DFT results

| Formula | Symmetry | System | Method | Remark | Result | observed |
|---|---|---|---|---|---|---|
| WHfTe4 | - | two-dimensional structure, at the lattice parameters of WMoTe4 | HSE | doubtful: this k-mesh is coarse for a metal | work function 5.0 eV | - |
| ReSnS2Se2 | P3m1 | at 1.5 GPa | PBE+D3(BJ) | - | calculated bandgap 0.0 eV | - |
| Hf2SnS3Se3 | - | two-dimensional structure, in-plane εxx = εyy = -1.5% | HSE06@PBE | - | calculated direct band gap 1.763 eV | - |
| Hf3ZrC4 | P4/mmm | - | r²SCAN+SOC | doubtful: it includes the strain energy of another functional's geometry | heat of formation -1.1 eV per atom | - |
| GaAlN2 | P3m1 | - | PET-MAD-S 1.6 (machine-learned potential) | - | average volume per atom 11 Å3/atom | - |
| Mn3NiZn4 | Cmmm | - | GGA-PBEsol | - | density of states within about 0.2 eV of the Fermi energy 0.687 states/eV per atom; DOS spin polarization near EF -46.17 %; maximum atom-resolved spin moment 2.945 μ_B | - |
| ScAl2N3 | Cm | uniaxial strain ε = +1.2% along [100] | GGA-PBE | - | average volume per atom 12 Å3/atom | - |
| NaLaZn2Cd2P4 | Pm | - | HSE06@PBE | - | calculated bandgap 1.3 eV | - |
| ZB gallium arsenide | - | - | GW (G₀W₀@PBE) | - | calculated direct band gap 0.941 eV | band gap 1.42 eV (zincblende, 300 K, spectroscopic ellipsometry) |
| ZrTi3O8 | P3m1 | - | SevenNet-l3i5 (machine-learned potential) | - | average volume per atom 26 Å3/atom | - |
| CdTiO2Cl2 | Pmm2 | - | PBEsol0 | - | calculated bandgap 4.1 eV | - |
| PZT 50/50 | Pmm2 | initialized in orthorhombic Pmm2 | GGA-PBE | - | average volume per atom 14 Å3/atom | - |
| SnSiGe2 | I-42d | uniaxial strain ε = +2% along [001] | PET-MAD-S 1.6 (machine-learned potential) | without LO-TO splitting | highest optical phonon frequency at Γ 379 cm-1 | - |
| spinel tin nitride | - | - | GGA-PBE | doubtful: the gap is so narrow that the bands may be inverted | hole eff. mass (directional harmonic avg.) 0.837 m_0 | - |
| Ba2NbZrO6 | P4/mmm | - | GGA-PBE | - | density 6.291 g/cm^3; mean nearest-neighbor separation 2.247 angstrom; cell parameter a 4.181 angstrom; unit-cell edge length c 8.378 angstrom; avg. NN distance at the Ba site (12 neighbors) 2.958 angstrom | - |
| CdCuSSe | R3m | - | r²SCAN | - | calculated bandgap 0.0 eV | - |
| TiCo2Al | P4/mmm | - | MACE-MPA-0 (machine-learned potential) | - | softest optical mode frequency at q = 0 (negative if unstable) 181.9 cm-1 | - |
| ZrGe2SiO8 | Immm | - | GGA-PBE | - | heat of formation -2.2 eV per atom | - |
| PdCoOS | R3m | uniaxial strain ε = -1.2% along [0001] | PET-OMat-S (machine-learned potential) | - | strain energy 2.185 meV per atom; uniaxial stress (+ tensile, − compressive) -4.436 GPa | - |
| BaPbTeSe | R3m | uniaxial strain ε = -0.5% along [0001] | GGA-PBE | - | mean transverse strain ε_trans 0.176 % | - |
| KLiMn3S6 | C2 | pressure: 12 GPa | AM05 | - | calculated bandgap 0.0 eV | - |
| wurtzite CdTe | P63mc | - | Stillinger-Weber (force field) | - | bulk elastic modulus 43 GPa | CdTe (F-43m): bulk modulus 43.7 GPa |
| MoFeIr2B2 | Pmn21 | - | LAK | doubtful: it includes the strain energy of another functional's geometry | heat of formation -0.2 eV per atom | - |
| InGaO3 | R-3 | at 8 GPa | GGA-PBEsol | - | hole eff. mass (directional harmonic avg.) 2.507 m_0 | - |